Calculated properties

Calculations on CuAcSeO6 (P312) (lattice fixed to that of AcCuTeO6) with r2SCAN+rVV10 yield a highest spin magnetic moment among all atomic sites of 0.979 Bohr magnetons.
When Fe3O4 (Fd-3m) at ambient pressure is measured, the ordered moment is 3.82 μB (for Fe, A site, polarized neutron diffraction). With r2SCAN+rVV10, we obtain for magnetite (Fe3O4) (Fd-3m) (at 20 GPa) (remark: doubtful: the run may have ended in a false, metastable or unconverged electronic or spin state) a highest spin magnetic moment among all atomic sites of 3.925 Bohr magnetons.
Calculations on SnMnTl2Se4 (I-42m) (lattice fixed to that of Tl2MnSnTe4) with GGA-PBEsol (remark: doubtful: the result may have an error that comes from the set-up or the analysis) yield a highest spin magnetic moment among all atomic sites of 4.281 Bohr magnetons.
Calculations on Mg3Sc4Ir (P4/mmm) with vdW-DF-cx (remark: doubtful) yield a highest spin magnetic moment among all atomic sites of 0.001 Bohr magnetons.
Calculations on CoCs2Cl6 (Fm-3m) with r²SCAN yield a highest spin magnetic moment among all atomic sites of 0.844 Bohr magnetons.
In experiments on Cu2MnSiS4 (Pmn21), the ordered moment is 4.1 μB (for Mn, give or take 0.1, at 2 K, by neutron diffraction, on a powder). Calculations on wurtzite-stannite Cu2MnSiS4 with GGA-PBEsol yield a highest spin magnetic moment among all atomic sites of 4.045 Bohr magnetons.
Calculations on SnNiF6 (R-3) (uniaxial strain ∥ [0001]: -3%, transverse dimensions constant) with r²SCAN yield a highest spin magnetic moment among all atomic sites of 1.769 Bohr magnetons, an energy relative to the unstrained structure of 3.506 meV/atom and an axial stress under uniaxial loading (tensile positive) of -2.929 GPa.
With TASK, we obtain for MnCaCl6 (C2) a highest spin magnetic moment among all atomic sites of 3.376 Bohr magnetons.
Calculations on In2Cu2Co (P3m1) (pressure: 8 GPa) with BLYP (remark: doubtful) yield a highest spin magnetic moment among all atomic sites of 0.260 Bohr magnetons.
Calculations on VMg3O4 (P2/c) with r2SCAN+SOC yield a highest spin magnetic moment among all atomic sites of 2.524 Bohr magnetons and a largest absolute orbital contribution to an atom's magnetic moment of 0.022 Bohr magnetons.
With rev-vdW-DF2, we obtain for RuLaSrBaO6 (R3) (under uniaxial strain of -1.5% in the [11-20] direction) (remark: not the ground state) a highest spin magnetic moment among all atomic sites of 1.950 Bohr magnetons.
Calculations on SrVF6 (R-3m) with r2SCANh yield a highest spin magnetic moment among all atomic sites of 0.843 Bohr magnetons.